Mg2Zn2SiGeO8 in Cm, #8 (under 16 GPa pressure) was studied in DFT-PBEsol, where its a-axis length equals 10.15 Å, its lattice constant b equals 5.695 Å, its lattice parameter c equals 6.115 Å, its mass density equals 4.945 g/cm³, its average nearest-neighbour interatomic distance equals 1.771 Å and its min. Mg–1NN distance equals 1.870 Å.

Within DFT-PBEsol, KAuSe2O8 in P-1, #2 is found to have a formation energy from the elements of -0.77 eV/atom.

Sn4SiGe3 in R3m, #160 (uniaxial [0001] strain of +1.5%) was studied in GFN1-xTB (tight binding), where its V/N equals 28.4 A^3/atom.

Within DFT-PBEsol, Pb2NbSnO6 in P4/mmm, #123 is found to have a calculated VBM–CBM gap of 0.00 eV.

SnGeO3 in P-31m, #162 was studied in r²SCAN+rVV10, where its mass density equals 6.098 g/cm³, its average nearest-neighbour interatomic distance equals 2.023 Å, its a-axis length equals 5.546 Å, its lattice parameter c equals 4.893 Å and its avg. 1NN shell distance (O site) equals 2.006 Å.

Within hybrid DFT (HSE06), CoCrF6 in R-3, #148 is found to have a highest spin magnetic moment among all atomic sites of 3.312 μB.

Cu2GeSe3 in Cm, #8 was studied in HSE12, where its density of electronic states g(E) within roughly 0.4 eV on either side of the Fermi level equals 0.189 states/eV per atom.

MoCr4Mg in F-43m was studied in hybrid DFT (HSE06), where its formation energy from the elements equals 0.93 eV/atom.

CuCo2Al3 in I4/mmm, #139 was studied in hybrid DFT (HSE06), where its V/N equals 11.7 A^3/atom.

CdZn2Se3 in P3m1, #156 was studied in Stillinger-Weber (force field), where its c44 equals 24.13 GPa, its Poisson's ratio νH in the Hill approximation equals 0.294, its longitudinal sound velocity vl (polycrystalline) equals 4.312 km s⁻¹, its shear sound speed (polycrystalline) equals 2.331 km s⁻¹ and its θD from elastic constants equals 267.4 K.

Within PBEsol+D3, MgBe3Se4 in P-43m, #215 ((001) in-plane biaxial strain of +3%) is found to have a calculated VBM–CBM gap of 2.52 eV.

In the lab, unstrained ScCuO2 (P63/mmc) shows a volume of 12.78 Å³/atom (200 K, diffraction). 2H-ScCuO2 in P63/mmc, #194 (uniaxial [0001] strain of -0.75%) was studied in MACE-MPA-0 (machine-learned potential), where its V/N equals 13.0 A^3/atom.

TiZr2C2 in Immm, #71 (using the HfZr2C2 cell parameters) was studied in hybrid DFT (HSE06), where its K0 equals 129 GPa.

Within r²SCAN+D3(BJ), Hg3GeO4 in P1, #1 ((100) in-plane biaxial strain of -1.5%) is found to have a V/N of 17.0 A^3/atom.

SrMg2Au2Al2 in R-3m was studied in rev-vdW-DF2, where its formation energy from the elements equals -0.47 eV/atom.

Within DFT-PBEsol, La4NiPdN4 in Cmmm, #65 is found to have a V/N of 16.9 A^3/atom.

Within PBEsol0, Ca2TiO3F2 in P4/nmm, #129 is found to have a calculated VBM–CBM gap of 4.72 eV.

Within DFT (r2SCAN), GeSi4C2 in R3m, #160 ((0001) in-plane biaxial strain of +1%) is found to have a density of electronic states g(E) within roughly 0.4 eV on either side of the Fermi level of 0.146 states/eV per atom, an E_strain of 1.797 meV per atom and a half-trace of the in-plane stress tensor (compression negative) of 1.963 GPa.

Mn2Ti2CSi2 in I4/mmm was studied in hybrid DFT (HSE06) (remark: doubtful), where its formation energy from the elements equals -0.34 eV/atom.

Within DFT-PBEsol, HoOF in R-3m is found to have a V/N of 12.9 A^3/atom.

Within DFT (r2SCAN), Sc3SnN2 in P63/mmc is found to have a density of electronic states g(E) within roughly 0.4 eV on either side of the Fermi level of 0.242 states/eV per atom, a G_Hill of 99.90 GPa, a Hill Young's modulus EH of 241.5 GPa, a c11 of 285.2 GPa, a c12 of 75.20 GPa and a c13 of 63.06 GPa.

Within PET-OMAD-S (machine-learned potential), Hf5SnN8 in F-43m, #216 is found to have a longitudinal sound velocity vl (polycrystalline) of 5.966 km s⁻¹, a shear sound speed (polycrystalline) of 3.312 km s⁻¹ and a θD from elastic constants of 466.9 K.

SnTi3C2Se2 in P3m1 was studied in N12, where its V/N equals 14.6 A^3/atom.

Ti5W4 in I4/mmm, #139 was studied in PET-OMAD-S (machine-learned potential) (remark: without LO-TO splitting), where its ω_max(Γ) equals 258 1/cm.